First-principles data

1. Sr2BiSb2 in Immm: HSE06 ΔHf -0.86 eV atom⁻¹
2. Ba2La4SO7 in R3m, (0001)-plane biaxial strain: +4.5%, cell clamped out of plane: r²SCAN theoretical E_gap 3.71 eV
3. zinc blende cadmium selenide in F-43m, -2.4% strain applied along the [111] axis: r²SCAN V/N 28.6 Å³/atom [expt.: unstrained CdSe (P63mc): volume = 28.05 Å³/atom (diffraction)]
4. dimanganese nitride in P63/mmc: TPSS V/N 8.7 Å³/atom